Calculated properties

| Compound | Symmetry | Case | Functional | Remark | Result | lab value |
|---|---|---|---|---|---|---|
| ScIn3S6 | #148 | +0.5% biaxial strain in the (10-10) plane | DFT (PBEsol) | - | calculated minimum direct band gap 1.184 eV | - |
| C14H4S12 | P-1 | at 4 GPa | rVV10 | - | average volume per atom 13.0 Å³ per atom | C14H4S12 (P-1) at ambient pressure: volume = 15.67 Å³/atom (292 K, diffraction) |
| Ni2AuIn | #123 | - | MACE-MPA-0 (machine-learned potential) | - | minimum optical phonon frequency ω_min at the Γ point (imaginary modes negative) 88.01 cm-1 | - |
| Mg5CoNi2O8 | #123 | - | r²SCAN+rVV10 | not the ground state | average volume per atom 9.2 Å³ per atom | - |
| Cd4Cu2S5O | C2/m | - | DFT (PBEsol) | - | heat of formation -0.32 eV per atom | - |
| LiTaO3 | #63 | - | DFT (PBEsol) | - | average volume per atom 14.0 Å³ per atom | LiTaO3 (R3c): volume = 10.57 Å³/atom (293 K, diffraction) |
| Sb8S9 | #166 | - | SevenNet-l3i5+D3(BJ) (machine-learned potential) | - | compression modulus 51 GPa | - |
| Ba3CaCo2O8 | #164 | - | DFT (r2SCAN) | not the ground state | lattice parameter a 5.908 Å; c 7.524 Å; crystal density 5.096 g cm⁻³; nearest-neighbor distance averaged over all atoms 1.990 Å | - |
| ScInPbCl6 | P312 | +1% uniaxial strain along [0001] | DFT (r2SCAN) | - | average volume per atom 31.9 Å³ per atom | - |
| Cr7Si | #200 | - | MACE-MPA-0 (machine-learned potential) | - | heat of formation -0.11 eV per atom | - |
| TiPtTe4 | #10 | - | rev-vdW-DF2 | - | heat of formation -0.45 eV per atom | - |
| MnCo3 | #166 | - | DFT (PBEsol) | - | density of states N(E) averaged over approximately EF ± 0.4 eV 1.663 states/eV per atom; spin polarisation in the vicinity of the Fermi level 15.69 %; highest spin magnetic moment among all atomic sites 0.742 Bohr magnetons | Co0.75Mn0.25 (alloy, Fm-3m): ordered moment = 0.6 μB (for Co, average moment) |